Simulation summary

DFT-PBEsol gives the point defect P_Se (site 2 of 2) in Cd3SeTe2 [P3m1] (1-in-6 replacement) a substitutional energy of 1.82 eV.
DFT-r2SCAN predicts that the (010) facet of M'-lutetium orthotantalate [P2/c] (t_film = 5.4 Å) has a valence band maximum below the vacuum level of 8.09 eV.
DFT-r2SCAN gives the point defect P_C (site 2 of 3) in C5Mo6 [C2/m] (1-in-15 replacement) a substitutional energy of 0.79 eV.
r2SCAN+D3(BJ)-ATM gives the (110) facet of ordered Sc0.5In0.5N [P4/mmm] (t_film = 11.5 Å) an EA of 3.45 eV.
DFT-PBEsol gives In4AlP2As3 [C2] a shortest interatomic contact of 2.381 Å.
DFT-PBEsol predicts that ordered ZnS0.5Se0.5 [Cm] has an average volume per atom of 20.7 Å^3/atom.
DFT-r2SCAN gives the (100) facet of ordered PdGe0.5Si0.5 [Pmn2_1] (t_film = 6.9 Å) (remark: doubtful: it includes the strain energy of another functional's geometry) a surface energy γ of 1.25 J/m^2.
DFT-r2SCAN gives the (11-20) surface of Zn5SeTe4 [R3m] (8.5 Å film) a ⟨d_NN⟩ of 2.540 Å, a film thickness measured between the outermost atomic centers of 6.958 Å and a shortest interatomic contact of 2.386 Å.
non-SCC DFTB+LJ (tight binding) predicts that an ultrathin sheet of boron nitride [P-6m2] (1-layer slab) has a hole conductivity effective mass (directional harmonic mean) of 0.650 mₑ.
optB88-vdW gives the point defect Sb_Sn in alpha-tin(II) oxide (Sb doping level: 25%) a density of states N(E) averaged over approximately E_F ± 0.4 eV of 0.201 states/eV per atom.
PBE0 gives La substituting for Ba in BaAlBO3F2 [P-62c] (16.7% La) a theoretical widest band gap in the vicinity of the Fermi level of 7.411 eV, a theoretical energy of the lowest unoccupied state relative to the highest occupied state of 1.567 eV, a total magnetic moment per cell of 1 Bohr magnetons and a maximum spin magnetic moment on a single atom of 0.643 Bohr magnetons. As measured, undoped BaAlBO3F2 (P-62c) has an optical gap of 7.52 eV (UV absorption edge).
DFT-r2SCAN predicts that Al3GaP3As [Cm] has an average volume per atom of 21.0 Å^3/atom.
r2SCAN+rVV10 predicts that the (0001) facet of C40 niobium disilicide [P6_222] (t_film = 10.9 Å) has a workfunction of 4.13 eV. In the lab, NbSi2 (P6222) shows a work function of 4.19 eV (298 K).
SevenNet-0 (machine-learned potential) gives wurtzite mercury(II) telluride [P6_3mc] a formation enthalpy of -0.19 eV atom⁻¹. As measured, HgTe (F-43m) has a formation enthalpy of -33.9 kJ/mol (298 K).
MACE-MPA-0 (machine-learned potential) predicts that NiPtZr2 [P2_1/m] has a bulk modulus K of 134 GPa.
DFT-PBE gives the (100) facet of Co3Ge4Pd [C2/m] (t_film = 11.6 Å) a surface energy γ of 1.73 J/m^2.
LAK predicts that the (001) facet of rock-salt rubidium chloride (t_film = 19.6 Å) (remark: doubtful: it includes the strain energy of another functional's geometry) has a surface energy γ of 0.17 J/m^2.
DFT-PBEsol gives the point defect Hg_Cd in Ag5CdSn2 [Pmm2] (1-in-4 replacement) a lattice parameter along the a axis of 4.738 Å, a unit-cell edge length b of 6.064 Å, a cell parameter along the c axis of 5.240 Å, an average bond length at the dopant site (12 nearest neighbors) of 3.025 Å and a relative change in volume per atom of 0.238 %.
DFT-PBEsol gives a (001) thin film of Co2Rh (around 12 Å thick, {110} surface in the parent cubic setting, substitutional Fe on the outermost Co sites) a ⟨d_NN⟩ of 2.486 Å, a geometric thickness (center to center of the outermost atoms) of 10.06 Å and a nearest-neighbour separation between a substitutional atom and the host film of 2.474 Å.
DFT-PBEsol gives the (001) facet of RhRu2 [Cmcm] (t_film = 10.7 Å) a density of states N(E) averaged over approximately E_F ± 0.2 eV of 1.330 states/eV per atom.
PBEsol+D3 gives the point defect Cl_S (site 1 of 3) in zinc monosulfide [R3m] (1-in-12 replacement) a substitutional energy of 2.30 eV.
EAM (force field) predicts that FeMo3 [Fm-3m] has an average volume per atom of 14.7 Å^3/atom.
DFT-PBE gives a (110) thin film of Si4TaTi (roughly 8 angstroms thick, using the ordered phase's crystallographic axes, outermost silicon atoms replaced by aluminum) a workfunction of 4.43 eV.
DFT-r2SCAN predicts that the (010) facet of AsIn3PSb [Imm2] (t_film = 8.9 Å) has a surface energy γ of 0.51 J/m^2.
DFT-PBEsol gives the (11-20) surface of CuPt-ordered InAlP2 [R3m] (8.0 Å film) a valence band maximum below the vacuum level of 5.55 eV.
DFT-PBEsol predicts that GeSc2Se2Te2 [Imm2] has a theoretical lowest direct band-gap energy E_dir of 0.234 eV.
DFT (LDA) gives the (11-20) facet of ScSe2Tl [R-3m] (t_film = 7.8 Å) (remark: doubtful: it includes the strain energy of another functional's geometry) a surface energy γ of 0.64 J/m^2.
AM05 predicts that Nb substituting for Hf (site 2 of 2) in Hf2Zr3TaN6 [P3m1] (25% Nb) has a density of states N(E) averaged over approximately E_F ± 0.4 eV of 0.321 states/eV per atom.
HSE06@PBE gives the (10-10) facet of wurtzite aluminium nitride [P6_3mc] (t_film = 5.4 Å) an EA of 2.84 eV. In experiments on AlN (P63mc), the electron affinity is 1.9 eV.
DFT (LDA) predicts that Ir3Rh [I4/mmm] has a density of states N(E) averaged over approximately E_F ± 0.2 eV of 0.990 states/eV per atom and an average band velocity magnitude at E_F of 5.656 10⁵ m/s.
SevenNet-0 (machine-learned potential) predicts that GeMgO6SnZn [R3] has a Voigt–Reuss–Hill shear modulus of 54.01 GPa, a polycrystalline Young's modulus (Hill) of 143.7 GPa, an elastic modulus C11 of 273.1 GPa, an elastic modulus C12 of 128.7 GPa, an elastic modulus C13 of 76.05 GPa and an elastic modulus C33 of 197.7 GPa.
DFT-PBE gives Ge11Si [P1] a theoretical energy of the lowest unoccupied state relative to the highest occupied state of 0.017 eV.